First-principles data

Calculations on Sr3CoC3N3 (P63/m) with r2SCAN50 yield a calculated E_g of 3.79 eV. Calculations on fluorite-type PtSn2 (110) (11.4 Å slab) with r2SCAN+SOC yield a calculated E_g of 0.00 eV. Calculations on FeLaSi (P4/nmm, No. 129) with r2SCAN yield a calculated E_g of 0.00 eV. With HSE03, we obtain for the (10-10) surface of Sr2Ni3 (P-3m1) (3.5 Å film) a calculated E_g of 0.00 eV. Calculations on BaSbTl (10-10) (P63mc, No. 186) (16.7 Å slab) with PBEsol yield a calculated E_g of 0.48 eV. With HISS+SOC, we obtain for a (110) film of Al2AuSc3 (thickness ≈ 10 Å, In substituted for the outermost Al) a calculated E_g of 0.00 eV. With rev-vdW-DF2, we obtain for IrPZr2 (P21/m, No. 11) a calculated E_g of 0.00 eV. With r2SCAN, we obtain for BaGeMg (110) (P213, No. 198) (5.1 Å slab) a calculated E_g of 0.60 eV. With HSE06, we obtain for the (010) surface of Rb2AgTaS4 (Fddd) (16.9 Å film) a calculated E_g of 2.81 eV. With PBEsol, we obtain for Hf2Ir (100) (I4/mmm, No. 139) (6.5 Å slab) a calculated E_g of 0.00 eV. With HSE06, we obtain for AgAu2Cu2Pd2 (001) (C2/m, No. 12) (17.7 Å slab) a calculated E_g of 0.00 eV. Calculations on Ba2KOSb (C2/m, No. 12) with LDA yield a calculated E_g of 0.20 eV. With PBEsol, we obtain for scheelite O4SrW a calculated E_g of 4.34 eV. Calculations on delafossite AgAlO2 (R-3m, No. 166) with LDA yield a calculated E_g of 1.47 eV. As measured, it has a band gap of 3.2 eV (3-layer polytype, powder, diffuse reflectance). Calculations on CaCu4Ni2 (101) (I4/mmm, No. 139) (11.3 Å slab) with HISS yield a calculated E_g of 0.00 eV. Calculations on Al2NiTa (110) (P4/mmm, No. 123) (10.0 Å slab) with HSE06 yield a calculated E_g of 0.00 eV. Calculations on CdHg3SSe3 (R3m, No. 160) with PBE0-1/3 yield a calculated E_g of 1.51 eV. Calculations on Cu5Ge (C2/m, No. 12) with r2SCAN+SOC yield a calculated E_g of 0.00 eV. Calculations on a (101) film of AgTiZr (thickness ≈ 10 Å, Au substituted for the outermost Ag) with BEEF-vdW yield a calculated E_g of 0.00 eV. Calculations on N5Sc4Ti (110) (I4/mmm, No. 139) (6.6 Å slab) with r2SCAN yield a calculated E_g of 0.00 eV. With HSE06, we obtain for AlIn2N3 (10-10) (P-3m1, No. 164) (13.6 Å slab) a calculated E_g of 0.00 eV. Calculations on the (110) surface of FeCoGaSi (F-43m) (7.9 Å film) with HSE06 yield a calculated E_g of 0.00 eV. With HSE06@PBE, we obtain for W2MoS6 (Cm) a calculated E_g of 1.46 eV. With M08-SO, we obtain for Cs3PSe3 (R3m, No. 160) a calculated E_g of 4.45 eV.